Crystal; Space group; Case; Theory; Remark; Result; experimental value
B₅P₃As₂; R3m; +3% (0001) biaxial strain; r²SCAN; -; "unit-cell edge length a 3.376 angstrom; cell parameter along the c axis 39.94 angstrom; mass per unit volume 3.752 g/cm³; average nearest-neighbor distance 2.002 angstrom; distance from phosphorus to the closest atom in its first coordination shell 1.952 angstrom; longest P bond length in the first coordination shell 2.048 angstrom"; -
MgV2O4; I41/amd; -0.5% biaxial strain in the (001) plane; GGA-PBEsol; -; magnetic moment per atom 0.00 μB per atom; -
InBN2; P-6m2; -; HSE; -; calculated minimum direct energy gap 0.544 eV; -
L10 PtCo; -; spins antiparallel between neighbouring (100) planes; GGA-PBEsol; -; volume 12.9 A^3/atom; PtCo (P4/mmm): volume = 13.34 Å³/atom (diffraction)
SnO₂ (tin(IV) oxide); P6₂22; cell parameters taken from TiO₂; r²SCAN; -; "lowest Γ-point phonon frequency excluding acoustic modes (imaginary reported as negative) -163.3 1/cm; average high-frequency dielectric constant 2.872"; unstrained SnO2 (rutile, P42/mnm): electronic permittivity = 4
Zn₃Mg₂S₄Se; R3m; -; PET-MAD-S 1.6 (machine-learned potential); -; volume 21.5 A^3/atom; -
TaVO₂Se₂; Cmmm; -; LDA; -; magnetic moment per atom 0.00 μB per atom; -
SbBa3; Fm-3m; -; SCAN; -; calculated energy band gap 0.00 eV; -
ZnMg₅O₆; Cmmm; -; LDA; -; calculated energy band gap 2.79 eV; -
ScSbSeTe₂; -; free-standing 2D crystal, strained +1.2% along both in-plane axes; HSE; doubtful; electron affinity (EA) 4.92 eV; -
Sr3AsCl3; Pm-3m; -; PET-OMat-S+D3(BJ) (machine-learned potential); -; B0 35 GPa; -
GaZn₃Ni₃Sb; Amm2; +1.2% (001) biaxial strain; WC; -; density of states within about 0.2 eV of the Fermi energy 0.406 states/eV per atom; -
cubic PbHfO3; Pm-3m; -; LDA; -; calculated minimum direct energy gap 2.409 eV; PbHfO3 (perovskite, Pbam): band gap = 3.4 eV (optical measurement)
LiPtF6; R-3; -1% uniaxial strain along [0001]; GGA-PBE; -; volume 13.2 A^3/atom; -
tetragonal ScKRb₂F₆; -; -; LDA; -; formation energy from the elements -3.68 eV/atom; -
In₇N₅As₂; R3m; -; GGA-PBEsol; -; "mass per unit volume 6.561 g/cm³; average nearest-neighbor distance 2.248 angstrom; unit-cell edge length a 3.688 angstrom; cell parameter along the c axis 65.98 angstrom; N-site bond length averaged over the 4 nearest neighbours 2.206 angstrom"; -